Task: estimate the DFT-PBEsol result for NbWCN (Pmma) (biaxial ε∥ = -3%, (001) plane).
Answer: mean atomic volume 9.9 Å³ per atom

Q: What does PBE+rVV10L give for intermetallic WMo (Cmmm)?
A: The density of states within about 0.2 eV of the Fermi energy is 0.542 states/eV per atom and the mean magnitude of the group velocity on the Fermi surface is 7.576 10⁵ m/s.

Q: What does rev-vdW-DF2 give for Mo4S5SeTe2 (P3m1) (biaxial ε∥ = -3%, (0001) plane)?
A: The E(ε) − E(0) is 28.05 meV per atom and the direction-averaged in-plane stress σip (positive for tension) is -7.787 GPa.

Q: What does CHGNet 0.3.0+D3(BJ) (machine-learned potential) give for KYS2 (R-3m) (at 2 GPa)?
A: The lowest Γ-point phonon frequency excluding acoustic modes (imaginary reported as negative) is 99.39 cm^-1.

Task: estimate the DFT-r2SCAN result for calcium chloride (R-3m).
Answer: electron effective mass 0.89 m_e

Q: What does DFT-PBE give for a sheet of Sn2PtS2Se4 (+1.6% biaxial strain in its plane)?
A: The electron affinity χ is 4.94 eV.

Q: What does DFT-PBEsol give for stannic oxide (Fd-3m)?
A: The mean atomic volume is 28.8 Å³ per atom.
In experiments on SnO2 (P42/mnm), the volume is 11.92 Å³/atom (diffraction).

Task: estimate the DFT-r2SCAN result for the silver chromium manganese oxide Ag4Cr3MnO8 (C2/m).
Answer: largest local magnetic moment (spin contribution) 3.810 Bohr magnetons